Calculated properties

Ag3AlGa2O6 (space group C2/m, no. 12) / HSE06 / calculated band-gap energy: 2.33 eV
Al3AsPSb (space group Cm, no. 8), at 0.5 GPa / HSE06 / calculated band-gap energy: 1.47 eV
AsGa5N4 (space group R3m, no. 160) / r²SCAN+SOC / calculated band-gap energy: 0.00 eV
O8Se2SnTl2 (space group R-3m, no. 166) / HSE06 / calculated band-gap energy: 4.24 eV
H6PdRb2 (space group Fm-3m, no. 225) / WC / calculated band-gap energy: 3.56 eV
ordered CdSe0.8Te0.2 (space group R3m, no. 160) / HISS / calculated band-gap energy: 1.17 eV [observed: CdSe0.8Te0.2 (alloy, P63mc): band gap 1.56 eV (film, optical absorption)]
Co2VZn (space group P4/mmm, no. 123), +4.5% shear strain between [110] and [001] / OFR2 / calculated band-gap energy: 0.00 eV
Se3TaTeW (space group P3m1, no. 156), -1.5% biaxial strain in the (0001) plane / rSCAN / calculated band-gap energy: 0.00 eV
B3 BeS, +1.5% biaxial strain in the (110) plane, other dimensions held / HSE06 / calculated band-gap energy: 4.13 eV [observed: unstrained BeS (F-43m): band gap 5.5 eV]
Cd3ZnSe3Te (space group Cm), -1.5% uniaxial strain along [100] / MGGAC / calculated band-gap energy: 1.70 eV
CdIn3Sr2 (space group Cm, no. 8) / LDA / calculated band-gap energy: 0.00 eV
ordered Ge0.4Sn0.6 (space group R3m, no. 160), +4.5% biaxial strain in the (0001) plane, other dimensions held / r2SCAN / calculated band-gap energy: 0.00 eV